DFT results

moncheite (platinum ditelluride)
functional: r2SCAN+rVV10
volume per atom: 25.0 Å³/atom
experimental value: volume 24.43 Å³/atom (diffraction)

orthorhombic ordered Cs0.75Li0.25Pb (Cmcm)
functional: r2SCAN meta-GGA
volume per atom: 43.1 Å³/atom

tetragonal Ga2LaPd2 (P4/nmm)
functional: r2SCAN meta-GGA
volume per atom: 19.6 Å³/atom

monoclinic Co2CuFe8 (C2/m)
functional: r2SCAN meta-GGA
volume per atom: 11.6 Å³/atom